Formula  Symmetry  System  experiment  Functional  Remark  Result
Sn2CuZnP3Sb  P1, No. 1  -  -  DFT-HSE06  -  calculated E_g 0.00 eV
O3-MoLiO2  -  P = 4 GPa  -  DFT-HSE06  -  V/N 8.6 Å^3/atom
AuNiZn4  P4/mmm, No. 123  -  -  MACE-MPA-0 (machine-learned potential)  without LO-TO splitting  ω_max(Γ) 193 cm⁻¹
Cu6RhPt  P4/mmm, No. 123  -  -  MACE-MPA-0 (machine-learned potential)  -  shear modulus (VRH average) 55.30 GPa; Hill-averaged Young's modulus 147.4 GPa; elastic modulus C11 181.3 GPa; elastic modulus C12 128.0 GPa; elastic modulus C13 130.6 GPa; elastic modulus C33 185.0 GPa
Ir2BaAs2  I4/mmm, No. 139  -  -  BLYP  -  electronic DOS in a window of about ±0.4 eV centered on the Fermi energy 0.502 states/eV per atom
Zr2Si  I4/mcm, No. 140  -  -  DFT (LDA)  -  electronic DOS in a window of about ±0.2 eV centered on the Fermi energy 0.517 states/eV per atom
BaSr2NiO4  C2/c  -  -  DFT-PBEsol  -  E_form -2.23 eV/atom
InKSe2  I-4m2, No. 119  -  -  DFT-r2SCAN  -  effective mass of electrons 0.20 mₑ
CsNaGe2F6  Pm  -  -  DFT-HSE06  -  ⟨d_NN⟩ (Na site, 9-fold coordination) 2.946 Å
AgZn3  P-6m2, No. 187  at the lattice parameters of Au3Ag  -  TM  doubtful  electronic DOS in a window of about ±0.2 eV centered on the Fermi energy 0.343 states/eV per atom; avg. Fermi velocity v_F 8.990 10⁵ m/s
AgNi3  Pm-3m, No. 221  -  -  WC  -  electronic DOS in a window of about ±0.2 eV centered on the Fermi energy 1.411 states/eV per atom; avg. Fermi velocity v_F 2.416 10⁵ m/s; spin polarisation of the electronic states near the Fermi level -69.03 %; largest local magnetic moment (spin contribution) 0.532 Bohr magnetons
Al2BAs3  P3m1, No. 156  [0001] axis strained uniaxially by -1%  -  HSEsol  -  calculated E_g 1.16 eV
AlPd2  Cmc21, No. 36  -  -  DFT (LDA)  -  V/N 14.3 Å^3/atom
AgY2Ga  Fm-3m, No. 225  -  -  DFT-PBEsol  -  V/N 22.7 Å^3/atom
ordered Ga2Te1.5Se1.5  P1, No. 1  P = 2 GPa  -  DFT-PBEsol  doubtful  static ε_r 14.5
SrSb3  C2/m, No. 12  -  -  MACE-MPA-0 (machine-learned potential)  -  lowest ω_opt(Γ) (< 0 if imaginary) 30.88 cm⁻¹
BP  P-6m2, No. 187  -  BP (F-43m): volume = 11.77 Å³/atom (diffraction)  TM  -  V/N 10.0 Å^3/atom
LiTa2  P21/m, No. 11  -  -  MS-PBEl  -  electronic DOS in a window of about ±0.2 eV centered on the Fermi energy 1.035 states/eV per atom
ordered Sr0.25Ca0.75RuP  I4mm, No. 107  -  -  DFT-PBEsol  -  V/N 20.9 Å^3/atom
CuNiNb  I4mm, No. 107  -  -  DFT-r2SCAN  -  V/N 13.3 Å^3/atom
Al2PtIrMg4  P-6m2, No. 187  -  -  PET-OMat-S (machine-learned potential)  -  E_form -0.62 eV/atom
AlCo3Mn2  Cmmm, No. 65  -  -  DFT-PBEsol  without LO-TO splitting  ω_max(Γ) 383 cm⁻¹
Ag5Al  P4/mmm  at 6 GPa  -  DFT-HSE06  -  electronic DOS in a window of about ±0.2 eV centered on the Fermi energy 0.238 states/eV per atom
CuInSiTe4  I-4  -  -  DFT (LDA)  -  calculated smallest direct gap 0.860 eV
ordered MnFeIn1.5Ga0.5  Fmmm, No. 69  -  -  SevenNet-l3i5 (machine-learned potential)  not the ground state; doubtful: it relaxed to a cell whose proportions differ from the given one's by over 8%  Debye temperature from elastic constants 244.0 K
KGeSb  P3m1, No. 156  -  -  PET-MAD-S 1.6+D3(BJ) (machine-learned potential)  without LO-TO splitting  ω_max(Γ) 212 cm⁻¹
Co2IrLa  C2/m, No. 12  -  -  DFT-r2SCAN  without LO-TO splitting  ω_max(Γ) 258 cm⁻¹
NbNaK2Se4  I-42m, No. 121  -  -  DFT (LDA)  -  elastic modulus C13 9.88 GPa; elastic modulus C33 48.84 GPa; elastic modulus C44 0.98 GPa; Poisson's ratio (Hill) 0.394
CaFeOS  P21  -1.2% biaxial strain in the (100) plane  unstrained CaFeOS (P63mc): volume = 17.29 Å³/atom (293 K, diffraction)  HISS  -  V/N 17.6 Å^3/atom
In4BSb5  R3m, No. 160  -  -  optB86b-vdW  -  electronic DOS in a window of about ±0.2 eV centered on the Fermi energy 0.093 states/eV per atom
GaH3  Immm, No. 71  at the lattice parameters of AlH3  -  HSE12s  -  calculated E_g 0.00 eV
Cu4BaAs2  Cmmm, No. 65  (100) in-plane biaxial strain of -1.2%  -  DFT-PBEsol  without LO-TO splitting  ω_max(Γ) 259 cm⁻¹